{"formula": "fluorite-type lanthanum dihydride", "xc": "HSE06", "mean atomic volume [Å3/atom]": 15.1, "expt.": "volume = 15.09 Å³/atom (diffraction)"}
{"formula": "Sc5Ge3", "sg": "P6_3/mcm, no. 193", "xc": "r²SCAN", "lattice parameter along the a axis [Å]": 7.937, "expt.": "a = 7.94, c = 5.88 Å (hexagonal)"}